Calculated properties

Formula, Symmetry, Case, Theory, Remark, Result, measured
AuNa5O2Te, P4/mmm, -, DFT (r2SCAN), -, formation enthalpy -1.19 eV/atom, -
Pd5Sn3, P63/mcm, -, DFT (r2SCAN), -, ρ 10.20 g/cc; E_hull (compound itself excluded from the hull) 91 meV per atom; cohesive energy of the solid 4.22 eV/atom; total density of states (TDOS) at E_F 0.38 per eV per atom, -
MnGeO3, P21/c, -, r2SCAN+U, -, formation enthalpy -1.92 eV/atom, -
LiBO2 (lithium metaborate), Pna21, -, DD-r2SCANH, -, "DD-r²SCANH direct–fundamental gap difference E_g,dir − E_g 0.33 eV", -
BeBaSiO4, P63, -, "G0W0@r2SCAN, before the exciton", -, "computed E_g (G0W0, no excitonic correction) 7.56 eV", -
kesterite CZTSe, I-4, -, DFT (r2SCAN), -, shear modulus of elasticity 27 GPa; modulus of elasticity in tension 71 GPa, -
BaCoO3 (barium cobaltite), Pm-3m, -, DFT (r2SCAN), -, maximum local magnetic moment 2.44 Bohr magnetons; saturation magnetization 0.65 T; absolute value of the spin polarization at E_F 55 %, "BaCoO3 (P63/mmc): ordered moment = 0.53 μB (for Co, by neutron diffraction, on a powder)"
Os2SrB2, I4/mmm, -, DFT (r2SCAN), -, atomic volume 17.1 Å³/atom, -
OsNiSe4, P21/c, -, DFT (r2SCAN), -, computed energy gap 0.00 eV, -
Os3Ni4Ta5, P4/mmm, -, DFT (r2SCAN), -, incompressibility 274 GPa, -
Ba2HoCu3O6, P4/mmm, -, hybrid DFT (HSE06), 4f levels left out, computed E_g (direct) 3.02 eV, -
Mn4OF6, P42/nmc, -, r2SCAN+U, -, net spin moment 0.00 μB/atom, -
Fe2CoIr, Fm-3m, -, DFT (PBE), -, ρ 11.81 g/cc; E_hull (compound itself excluded from the hull) 77 meV per atom; cohesive energy of the solid 5.55 eV/atom; total density of states (TDOS) at E_F 1.00 per eV per atom, -
CaMn2F6, P-3m1, -, hybrid DFT (HSE06), -, spin-alignment-induced bandgap narrowing in HSE06 0.57 eV; HSE06 band gap in the ferromagnetic state 5.23 eV, -
Fe2SeS3, Pm, -, hybrid DFT (HSE06), -, computed E_g (direct) 2.38 eV, -
SnCo4Ti2Sc, I4/mmm, -, DFT (r2SCAN), the magnetic order is undecided, net spin moment 0.00 μB/atom, -
AlCuSi2N4, I-4, -, hybrid DFT (HSE06), -, computed E_g (direct) 4.13 eV, -
Au6GdSi2, P4/mmm, -, DFT (PBE), -, ρ 13.89 g/cc; E_hull (compound itself excluded from the hull) 10 meV per atom; cohesive energy of the solid 3.81 eV/atom; total density of states (TDOS) at E_F 0.39 per eV per atom, -
HgC2H6, Pnnm, -, r2SCAN+D3, -, crystal lattice energy 51.2 kJ/mol, -
LiFe2Cr3O8, R3m, -, r2SCAN+U, -, net spin moment 0.00 μB/atom, "Li0.5FeCr1.5O4 (alloy, spinel): saturation moment per atom = 0.0786 μB"
IrTe6Br3, R-3c, "gap: HSE06, wavelength: 589, thickness: 500", HSE06 (with PBE's spin-orbit coupling added), -, computed offset of the smallest direct gap above the band gap in the presence of spin-orbit interaction 0.28 eV, -
ZnGe5As2, P2, -, r2SCAN+rVV10, -, first-step O2 uptake by mass 22.1 %, -
TiC2 (titanium dicarbide), P6/mmm, -, DFT (PBE), -, ρ 5.01 g/cc; E_hull (compound itself excluded from the hull) 1115 meV per atom; cohesive energy of the solid 6.44 eV/atom; total density of states (TDOS) at E_F 0.31 per eV per atom, -
TaPt2, Cmcm, -, DFT (PBE), -, shear modulus of elasticity 78 GPa; modulus of elasticity in tension 213 GPa, -
USrRa4O8, C2, -, DFT (r2SCAN), -, ρ 7.97 g/cc; E_hull (compound itself excluded from the hull) 13 meV per atom; cohesive energy of the solid 5.62 eV/atom, -
Li4SiO4 (lithium orthosilicate), I-42m, -, DFT (r2SCAN), -, incompressibility 86 GPa, -
Ta2Hf2ScN4, R-3m, -, DFT (r2SCAN), -, atomic volume 12.1 Å³/atom, -
V3KO5, P-1, -, r2SCAN+U, -, net spin moment 0.00 μB/atom, -
Y2Ba2S5, C2/m, -, DFT (PBE), -, ρ 3.83 g/cc; E_hull (compound itself excluded from the hull) 85 meV per atom; cohesive energy of the solid 5.14 eV/atom, -
Li7B2N7, Cm, -, DFT (r2SCAN), -, net spin moment 0.00 μB/atom, -
LuB2C4, Cmmm, -, DFT (r2SCAN), -, formation enthalpy -0.27 eV/atom, -
CsCuF6, R-3m, -, DFT (r2SCAN), -, ρ 3.81 g/cc; cohesive energy of the solid 2.87 eV/atom, -